First-principles data

Calculations on ordered Ga₀.₂₅Al₀.₇₅N in P4̄3m, no. 215 (+2% biaxial strain parallel to (001)) with GGA-PBE yield a density of 3.860 g/cc, a mean NN distance of 1.926 angstrom, a d_min(N–first shell) of 1.918 angstrom, a d_max from N to its first coordination shell of 1.980 angstrom and a lattice strain perpendicular to the (001) planes of -2.185 %. With Tersoff (force field), we obtain for Ge2Si in I-4m2 (+2% biaxial strain in the (110) plane) (remark: without LO-TO splitting) a highest Γ-point phonon frequency of 426 cm-1. With GLLB-SC, we obtain for Ge3Hf3N8 in P-6 an effective mass of electrons of 0.35 m_e. Measurements on In (I4/mmm) find a C11 of 44.5 GPa (single crystal, 293 K), a C12 of 39.5 GPa (single crystal, 293 K), a C13 of 41.51 GPa (tetragonal, single crystal, 300 K, adiabatic) and a C33 of 44.3 GPa (tetragonal, single crystal, 300 K, adiabatic). Calculations on indium (In) in I4/mmm, no. 139 with GGA-PBE yield a N(E) within ~0.2 eV of EF of 0.474 states/eV per atom, an average electron speed at the Fermi level of 14.39 10⁵ m/s, an elastic modulus C11 of 34.75 GPa, an elastic modulus C12 of 34.55 GPa, an elastic modulus C13 of 37.25 GPa and an elastic modulus C33 of 36.09 GPa. With r2SCAN+D4, we obtain for MgGaAlSe₄ in I4̄, no. 82 a static dielectric constant of 8.0. With GGA-PBE, we obtain for Nb₂RuIrO₈ in Cmmm, no. 65 (ε_[010] = +1.5%, uniaxial) a lattice parameter a of 6.600 angstrom, a unit-cell edge length b of 6.773 angstrom, a lattice constant c of 6.222 angstrom, a density of 7.248 g/cc, a mean NN distance of 2.020 angstrom and a d_min(O–first shell) of 2.005 angstrom. With rSCAN, we obtain for Ba2ZrPbO6 in P4/mmm (remark: doubtful) an orientationally averaged effective hole mass (harmonic average) of 0.587 m_e. Calculations on ordered Hf₀.₅Zr₀.₅SnS₄ in Pm, no. 6 with PBE+D3(BJ) yield an effective mass of electrons of 0.74 m_e. With GGA-PBE, we obtain for Hg4ZnS5 in R3m (-0.8% biaxial strain in the (10-10) plane) a lattice strain perpendicular to the (101̄0) planes of 0.882 %. With r²SCAN, we obtain for L12 ScPt₃ a N(E) within ~0.2 eV of EF of 0.653 states/eV per atom and an average electron speed at the Fermi level of 4.140 10⁵ m/s. Calculations on WSeTe in P6̄m2, no. 187 with rev-vdW-DF2 yield a density of 9.428 g/cc, a mean NN distance of 2.644 angstrom, a lattice parameter a of 3.415 angstrom, a lattice constant c of 13.62 angstrom and an average nearest-neighbor distance at the 6-coordinate W site of 2.644 angstrom. Calculations on TiCrCSi in R3m, no. 160 (ε_[0001] = -3%, uniaxial) with r²SCAN yield a strain averaged over the two transverse directions of 1.151 %. Experimentally, Te (rhombic (as listed), metallic) at ambient pressure has a density of 6.25 g/cm³. Calculations on tellurium (Te) in C2/m, no. 12 (at 4 GPa) with GGA-PBEsol yield a density of 7.769 g/cc, a mean NN distance of 3.081 angstrom and a minimum distance from Te to any other atom of 3.081 angstrom. Experimentally, YTaO4 (P2/c) at ambient pressure has a volume of 12.25 Å³/atom (diffraction). Calculations on yttrium tantalate (YTaO₄) in P4̄m2, no. 115 (at 4.5 GPa) with GGA-PBEsol yield an average volume per atom of 11.0 A^3/atom. Calculations on Ti₃SiO₈ in C2/m, no. 12 (constrained to the Ge₃SiO₈ lattice) with r²SCAN yield a mean NN distance of 1.802 angstrom and an average nearest-neighbor distance at the 6-coordinate Ti site of 1.905 angstrom. Calculations on Cd₅HgS₆ in P3m1, no. 156 (constrained to the Cd₅HgSe₆ lattice) with HSE06+D3(BJ)-ATM yield a theoretical smallest direct gap of 1.388 eV. With GGA-PBEsol, we obtain for tetragonal NaTaO3 in P4/mbm (remark: doubtful) an orientationally averaged effective hole mass (harmonic average) of 1.646 m_e. With GGA-PBE, we obtain for Tl2AuNiSn2 in Pna21 a largest on-site spin moment of 0.000 Bohr magnetons. Calculations on ordered InGa₀.₅Al₁.₅PN₂ in P1, no. 1 (+3.6% biaxial strain parallel to (001)) with rev-vdW-DF2 yield an effective mass of electrons of 0.12 m_e. With BLYP, we obtain for RbScTiO₄ in I4mm, no. 107 an average volume per atom of 16.1 A^3/atom. With GGA-PBE, we obtain for PtCoNi2B2 in Fmm2 (on the lattice of FeCoNi2B2) a mean NN distance of 2.116 angstrom and an average nearest-neighbor distance at the 15-coordinate Pt site of 2.487 angstrom. With RPBE, we obtain for cubic perovskite potassium magnesium fluoride in Pm3̄m, no. 221 (+1% biaxial strain parallel to (110)) a theoretical smallest direct gap of 7.084 eV. Calculations on InBN2 in P3m1 with DFT-LDA yield an effective mass of electrons of 0.17 m_e. As measured, WO3 (P21/c) has a volume of 13.22 Å³/atom (diffraction). With GGA-PBE, we obtain for tungsten trioxide (WO₃) in Pm3̄m, no. 221 an average volume per atom of 13.8 A^3/atom. Calculations on ordered Mg₀.₅Zn₀.₅SiAs₂ in I4̄, no. 82 with r2SCAN+rVV10 yield a theoretical smallest direct gap of 1.441 eV. Calculations on SnMoO₅ in Pm, no. 6 with r²SCAN (remark: doubtful: it includes the strain energy of another functional's geometry) yield a formation energy of -1.83 eV/atom. Calculations on Na₅NiSO₂ in P4/mmm, no. 123 (-1% biaxial strain parallel to (100)) with GGA-PBEsol yield a magnetic moment per atom of 0.11 Bohr magnetons per atom. Calculations on ordered In₀.₅Al₀.₅Sb in R3m, no. 160 with LAK yield an average volume per atom of 34.0 A^3/atom. Calculations on zirconium disulfide (ZrS₂) in P4₂/nmc, no. 137 with PET-OMAD-S (machine-learned potential) yield a relative energy E_rel (reference: Fm3̄m structure) of -28.62 meV atom⁻¹. With PW91, we obtain for Ta₂Nb₂CuAgAl₁₀ in I4/mmm, no. 139 (+1% biaxial strain parallel to (001)) (remark: doubtful: the average over energy may be far from the value at the Fermi level itself, and can even change the other way) a N(E) within ~0.4 eV of EF of 0.582 states/eV per atom. With MACE-MPA-0 (machine-learned potential), we obtain for NiHgF₃ in Pm3̄m, no. 221 an average volume per atom of 13.5 A^3/atom. Calculations on Ni₄AgCuSn₂ in R3̄m, no. 166 (ε_[0001] = +2.25%, uniaxial) with GGA-PBE yield a theoretical energy gap of 0.00 eV.